First-principles data

We ran r2SCAN on Bi2S3 (space group P21/m) and found that its mean atomic volume is 29.4 Å3/atom. As measured, Bi2S3 (Pnma) has a volume of 24.91 Å³/atom (diffraction).
We ran SevenNet-l3i5+D3(BJ) (machine-learned potential) on Ba2Al2Se5 (space group P-3m1) and found that its B0 is 44 GPa.
When MgCd3Rh4Ge2 (space group Cm) is calculated with PBEsol, the polycrystalline longitudinal sound velocity is 4.527 km s⁻¹, the transverse elastic wave velocity in the polycrystal is 2.236 km s⁻¹ and the Debye temperature (elastic) is 290.2 K.
We ran r2SCAN on Co3NiV2Si6 (space group Fmm2) and found that its mean atomic volume is 12.9 Å3/atom.
We ran HSE06 on delafossite CuScO2 (space group R-3m) (remark: doubtful: the cell isn't fully relaxed) and found that its mean atomic volume is 13.0 Å3/atom. When it is measured, the volume is 12.75 Å³/atom (diffraction).
We ran r²SCAN+D3(BJ)-ATM on pyrochlore-type Sc2Si2O7 (under biaxial strain of -3% in the (111) plane) and found that its frequency of the lowest Γ-point optical mode (negative values denote imaginary frequencies) is -54.41 cm^-1, its average ε∞ is 4.078, its directionally averaged long-wavelength refractive index is 2.019 and its ne − no is 0.005. In the lab, unstrained Sc2Si2O7 (thortveitite, C2/m) shows a refractive index of 1.809 (single crystal, at 589 nm, greatest principal value).
We ran LDA on Mg2Cd2ZnSe5 (space group Imm2) and found that its mean atomic volume is 25.7 Å3/atom.
We ran r2SCAN on Pb2Ge3 (space group C2/m) and found that its D_calc is 7.054 g/cm³, its average nearest-neighbour interatomic distance is 2.574 angstrom, its a-axis length is 14.35 angstrom, its length of lattice vector b is 4.381 angstrom, its cell length c is 10.75 angstrom and its cell angle beta (conventional cell) is 118.3 °.